alpha-iron tetraphosphide was studied in OFR2, where its lattice parameter a equals 4.611 angstrom, its cell length b equals 13.634 angstrom, its c equals 6.983 angstrom and its lattice parameter β equals 101.54 deg.
Within PBE, Cs2CdGe3S8 [P212121] is found to have a lattice parameter a of 7.574 angstrom, a cell length b of 13.643 angstrom and a c of 17.353 angstrom. Experiment gives it a = 7.419, b = 12.51, c = 17.084 Å (293 K, diffraction, on the paper's own axes).
hexagonal MnPtGa [#194] was studied in HSEsol, where its lattice parameter a equals 4.325 angstrom and its c equals 5.570 angstrom. Experiment gives it a = 4.334, c = 5.583 Å (single crystal, 300 K, single-crystal X-ray diffraction).
α-sodium iridate was studied in AM05, where its lattice parameter a equals 5.479 angstrom, its cell length b equals 9.464 angstrom, its c equals 5.598 angstrom and its lattice parameter β equals 109.49 deg. In experiments on it, a = 5.43, b = 9.4, c = 5.61 Å (single crystal, single-crystal XRD, on the paper's own axes).
orthorhombic Bi1 Er1 O9 W2 [#62] was studied in r2SCAN, where its lattice parameter a equals 31.866 angstrom, its cell length b equals 5.627 angstrom and its c equals 3.935 angstrom. Experiment gives it a = 32.112, b = 5.64, c = 3.958 Å (293 K, diffraction, on the paper's own axes).
monoclinic hafnium dioxide [#14] was studied in optB88-vdW, where its lattice parameter a equals 5.132 angstrom, its cell length b equals 5.207 angstrom, its c equals 5.312 angstrom and its lattice parameter β equals 99.43 deg. In experiments on it, a = 5.117, b = 5.175, c = 5.291 Å (on the paper's own axes).
Within SCAN, Ruddlesden-Popper Sr2TiO4 [I4/mmm] is found to have a lattice parameter a of 3.876 angstrom and a c of 12.569 angstrom. Experiment gives Sr2TiO4 (I4/mmm) a = 3.886, c = 12.597 Å (K2NiF4 type).
cubic diamond (carbon) was studied in PBE, where its lattice parameter a equals 3.571 angstrom. When it is measured, a = 3.567 Å (cubic, single crystal, 300 K).
MgBr2 [P-3m1] was studied in B3LYP (remark: it relaxed far from the starting structure), where its lattice parameter a equals 3.918 angstrom and its c equals 10.602 angstrom. Measurements on it find a = 3.83, c = 6.27 Å (CdI2 type (C6)).
Within r2SCAN+D3, bcc chromium metal is found to have a lattice parameter a of 2.938 angstrom. As measured, it has a = 2.884 Å (bcc, X-ray diffraction).
Cs2HgCl4 [Pnma] was studied in PBE+D3, where its lattice parameter a equals 9.943 angstrom, its cell length b equals 7.560 angstrom and its c equals 13.448 angstrom. Experimentally, Cs2HgCl4 (Pnma) has a = 9.82, b = 7.607, c = 13.422 Å (orthorhombic, 300 K, powder XRD, on the paper's own axes).
trippkeite copper(II) metaarsenite was studied in r2SCAN+rVV10, where its lattice parameter a equals 8.548 angstrom and its c equals 5.526 angstrom. In experiments on it, a = 8.592, c = 5.573 Å (trippkeite).
Within AM05, cubic Cu2 In1 Mn1 [#225] is found to have a lattice parameter a of 6.090 angstrom. As measured, it has a = 6.206 Å (L21, 298 K).
Within rVV10, MgCu2-type YFe2 is found to have a lattice parameter a of 7.280 angstrom. Measurements on YFe2 (Fd-3m) find a = 7.35 Å (MgCu2 type, X-ray diffraction).
Within vdW-DF-cx, monoclinic germanium monophosphide [#12] is found to have a lattice parameter a of 14.620 angstrom, a cell length b of 3.672 angstrom, a c of 9.042 angstrom and a lattice parameter β of 98.15 deg. In experiments on it, a = 15.195, b = 3.634, c = 9.194 Å (single crystal, single-crystal X-ray diffraction, on the paper's own axes).
Within OFR2, defect chalcopyrite zinc gallium sulfide is found to have a lattice parameter a of 5.268 angstrom and a c of 10.340 angstrom. In the lab, it shows a = 5.274, c = 10.44 Å (thiogallate).